Calculated properties

r2SCAN0 run on yttrium nickel borocarbide (YNi2B2C) (I4/mmm) finished: V/N = 10.5 Å³/atom
PBE0 run on ScOs2 (P63/mmc) finished: V/N = 16.4 Å³/atom
PBE run on zircon-type lutetium vanadate finished: V/N = 13.2 Å³/atom; vs measured: volume = 12.80 Å³/atom (298 K, diffraction)
r2SCAN+D4 run on alpha-anhydrous beryllium sulfate finished: V/N = 11.3 Å³/atom; vs measured: volume = 11.59 Å³/atom (diffraction)
r2SCAN+D3 run on dipotassium dimolybdate (K2Mo2O7) (P-1) finished: V/N = 15.6 Å³/atom; vs measured: volume = 15.79 Å³/atom (diffraction)
PET-OMATPES (a learned potential that was trained on r2SCAN), at its own relaxed structure and not DFT's run on tungsten tetrachloride oxide (WOCl4) (I4) finished: V/N = 25.6 Å³/atom; vs measured: volume = 23.94 Å³/atom (diffraction)
optB88-vdW run on pyrochlore ytterbium dititanate finished: V/N = 11.7 Å³/atom; vs measured: volume = 11.68 Å³/atom (diffraction)
OFR2 run on eta-TiNi3 (P63/mmc) finished: V/N = 11.3 Å³/atom; vs measured: volume = 11.67 Å³/atom (diffraction)
r2SCAN+rVV10 run on diiridium trisulfide (Ir2S3) (Pbcn) finished: V/N = 15.7 Å³/atom
revPBE run on gadolinium ferrite (GdFeO3) (Pnma) finished: V/N = 11.9 Å³/atom; vs measured: volume = 11.50 Å³/atom (diffraction)
LAK run on C1b MnPtSn finished: V/N = 21.0 Å³/atom; vs measured: volume = 20.47 Å³/atom (diffraction)
LAK run on thorium oxide sulfide (ThOS) (P4/nmm) finished: V/N = 18.4 Å³/atom; vs measured: volume = 17.66 Å³/atom (diffraction)
PBE0 run on Au3 Tm1 (Pmmn) finished: V/N = 19.3 Å³/atom; vs measured: volume = 18.83 Å³/atom (diffraction)
PBE+D3 run on 9R-barium ruthenium trioxide (R-3m) finished: V/N = 13.8 Å³/atom; vs measured: volume = 13.78 Å³/atom (diffraction)
revTPSS run on tetragonal PbTiO3 (P4mm) finished: V/N = 12.5 Å³/atom; vs measured: volume = 12.67 Å³/atom (158 K, diffraction)
LAK run on MnP-type PdGe (Pnma) finished: V/N = 17.1 Å³/atom; vs measured: volume = 15.75 Å³/atom (diffraction)